## cubic perovskite SrTiO3, +1% uniaxial strain along [110]
PBEsol results
mean atomic volume: 11.9 Å3/atom
expt.: unstrained SrTiO3 (Pm-3m): volume = 11.91 Å³/atom (diffraction)

## ordered Cd0.5Zn0.5Te (No. 156)
bond-order (force field) results
mean atomic volume: 30.7 Å3/atom

## CsLiSnN2 (P-4m2), +0.5% biaxial strain in the (001) plane
PET-OMat-S (machine-learned potential) results
mean atomic volume: 20.0 Å3/atom

## ordered In0.25Ga0.75P0.25As0.75 (No. 25), -3% uniaxial strain along [010]
PBE results
mean atomic volume: 24.0 Å3/atom